HgLi2Se2 (I4/mmm) by HSE06 hybrid DFT → calculated smallest valence-to-conduction band gap at the same k-point 1.393 eV
Zr2CN4 (P-3m1) by PBE0 → calculated smallest valence-to-conduction band gap at the same k-point 4.119 eV
AlGa5P4Sb2 (Pmm2) by PBE0 → calculated smallest valence-to-conduction band gap at the same k-point 1.740 eV
SrSe3 (P-42_1m) by evGW0@r²SCAN → calculated smallest valence-to-conduction band gap at the same k-point 2.511 eV
AuTlI2 (C2/m) by AM05 (remark: doubtful: it relaxed to a cell whose proportions differ from the given one's by over 8%) → calculated smallest valence-to-conduction band gap at the same k-point 2.025 eV
SiC (C2/m), uniaxial [100] strain of -1.2% by GFN1-xTB (tight binding) → calculated smallest valence-to-conduction band gap at the same k-point 0.990 eV [lab value: unstrained SiC (3C, F-43m): smallest direct gap 6.0 eV (298 K)]
Cd3SSe2 (C2/m) by HSE06 hybrid DFT → calculated smallest valence-to-conduction band gap at the same k-point 0.801 eV
TiZnO3 (Cmc2_1) by HSE12 → calculated smallest valence-to-conduction band gap at the same k-point 4.663 eV [lab value: TiZnO3 (R-3): band gap 3.06 eV]
Al2Sc5N7 (R-3m), ε_biax = +0.5% in the (0001) plane by HISS → calculated smallest valence-to-conduction band gap at the same k-point 3.138 eV
CdI2-type HfSe2, uniaxial [11-20] strain of -2.4% by r²SCAN+D3(BJ) → calculated smallest valence-to-conduction band gap at the same k-point 1.526 eV [lab value: unstrained HfSe2 (1T, P-3m1): smallest direct gap 2.02 eV (reflectivity)]
GeSi5N8 (F-43m), uniaxial [111] strain of -1.6% by HSE06 hybrid DFT → calculated smallest valence-to-conduction band gap at the same k-point 4.645 eV, energy relative to the unstrained structure 5.136 meV atom⁻¹, uniaxial stress (tension positive) -12.26 GPa
GaAl4N5 (I4/m) by HSE06 hybrid DFT → calculated smallest valence-to-conduction band gap at the same k-point 5.242 eV
Al3GaS4Se2 (Cm), on the lattice of Al3InS4Se2 by vdW-DF3-opt1 → calculated smallest valence-to-conduction band gap at the same k-point 2.137 eV
ZnY2BaSe5 (I4/mcm), lattice parameters set to BaLa2ZnSe5 values by HSE06 hybrid DFT → calculated smallest valence-to-conduction band gap at the same k-point 1.560 eV
GaCuBr4 (I-4) by HSE06 hybrid DFT → calculated smallest valence-to-conduction band gap at the same k-point 3.408 eV, hole effective mass (harmonic mean over directions) 1.633 m₀
AlLiCs2Cl6 (Fm-3m) by DD-RSH-CAM → calculated smallest valence-to-conduction band gap at the same k-point 7.060 eV